DFT (PBEsol) gives CrCo2CuO4 (C2/m, no. 12) ((001)-plane biaxial strain: -1%) a density of states within about 0.2 eV of the Fermi energy of 0.236 states/eV per atom, a DOS spin polarization near E_F of 19.02 %, a maximum atom-resolved spin moment of 3.269 Bohr magnetons, an elastic strain energy of 2.602 meV atom⁻¹ and a ⟨σ_∥⟩ (tension positive) of -3.815 GPa.
PW91 predicts that δ-TaN (Fm-3m, no. 225) has a mean atomic volume of 10.8 Å^3/atom. Experimentally, TaN (P6/mmm) has a volume of 11.28 Å³/atom (diffraction).